First-principles data

SrGeN2 (001) [P21/c, No. 14], 13.1 Å thick film by r2SCAN meta-GGA -> ionization potential 3.35 eV
SnGeSi (010) [Imma, No. 74], 4.2-Å-thick slab passivated with hydrogen by GAM -> ionization potential 4.05 eV
KCdBiCl6 (11-20) [P312, No. 149], 10.4 Å thick film by AM05 -> ionization potential 6.88 eV
AuCoF6, nickel substitutional on cobalt in a sheet, 1/4 substitution by HSEsol -> ionization potential 10.31 eV
BaAlSnH, (11-20) film, thickness t ≈ 11 Å (ordered-cell indices) by HISS -> ionization potential 4.08 eV
Sc4GeO8 [C2/m], (110) surface, 8.9 Å film by DFT (PBEsol) -> ionization potential 5.48 eV
BaTeSe2 (001) [C2/c, No. 15], 10.8 Å thick film by r2SCAN meta-GGA -> ionization potential 4.86 eV
SrCoTeO5 (010) [C2/c, No. 15], 9.4 Å thick film by HSE06 hybrid DFT -> ionization potential 5.69 eV
SrRhF6 (11-20) [R-3m, No. 166], 3.6 Å thick film by r²SCAN+D3(BJ) -> ionization potential 7.50 eV
LiAuH2 (11-20) [R-3m, No. 166], 7.8 Å thick film by DFT (PBEsol) -> ionization potential 4.61 eV
HfS2, titanium substitutional on hafnium in a sheet, Ti doping level: 11.1% by HSE06 hybrid DFT -> ionization potential 6.99 eV
Cs2SnBr4I2 (100) [I4/mmm, No. 139], 11.9 Å thick film by DFT-LDA -> ionization potential 6.17 eV
PdSeO3 [C2/m, No. 12], sheet, 2-layer stack by rVV10 -> ionization potential 5.05 eV
TlHfSe2Cl (001) [P21/m, No. 11], 8.5 Å thick film by r2SCAN meta-GGA -> ionization potential 5.97 eV
ordered CdS0.2Se0.8 (100) [I-4, No. 82], 19.1 Å thick film by HSE06 hybrid DFT -> ionization potential 6.16 eV
GaSe2, sulfur substitutional on selenium (2-fold site) in a sheet, 1/48 substitution by DFT (PBEsol) -> ionization potential 4.77 eV
Cd2OSe (110) [Cmc21, No. 36], 3.6 Å thick film by DFT (PBEsol) -> ionization potential 5.77 eV
Ag2CdSiSSe3 [Cm], (010) surface, 8.2 Å film by DFT (PBEsol) -> ionization potential 5.76 eV
Tl4InBr5 (100) [I4/m, No. 87], 5.2 Å thick film by HSE06 hybrid DFT -> ionization potential 5.79 eV
Cs5CuBi2 [R-3m], (11-20) surface, 9.7 Å film by r2SCAN meta-GGA -> ionization potential 2.13 eV
α-cristobalite GeO2 (100) [P41212, No. 92], 10.0 Å thick film by r²SCAN+rVV10 -> ionization potential 8.71 eV
Y2ScIn3Se6 (010) [C2/m, No. 12], 12.0 Å thick film by MS1 -> ionization potential 3.90 eV
LaAgOSe (101) [P4/nmm, No. 129], 11.2 Å thick film by TASK -> ionization potential 2.77 eV
SnS (100) [I4/m, No. 87], 16.6 Å thick film by HISS -> ionization potential 5.75 eV [experiment: SnS (Pnma): ionisation energy 4.71 eV (single crystal, (100) face, XPS valence band edge and secondary electron cutoff)]
SC16 GaAs (001), 10.4 Å thick film by HSE06 hybrid DFT -> ionization potential 5.14 eV [experiment: GaAs (F-43m): ionisation energy 5.58 eV ((001) face, c(4x4) reconstruction, work function plus Fermi level position 0.73 eV)]
TlF3 (010) [Pnma, No. 62], 3.5 Å thick film by DFT (PBEsol) -> ionization potential 9.65 eV
Li4UO5 [I4/m], (110) surface, 9.5 Å film by r²SCAN+SOC -> ionization potential 5.36 eV
Cd2ZnSeTe2 (100) [I-4m2, No. 119], 11.0 Å thick film by HSEsol -> ionization potential 5.79 eV
Sr2ScBiO6 [R-3], (11-20) surface, 5.8 Å film by r2SCAN meta-GGA -> ionization potential 5.71 eV
Hf3S3Se2Te, neutral vacant sulfur site in a sheet, 36 atoms per supercell by HSEsol (remark: doubtful) -> ionization potential 4.74 eV
HfS2Cl2, sheet by DFT (PBEsol) -> ionization potential 6.10 eV
Sc2InAlN4 [P4mm], (110) surface, 11.1 Å film by r²SCAN+D3(BJ) -> ionization potential 4.00 eV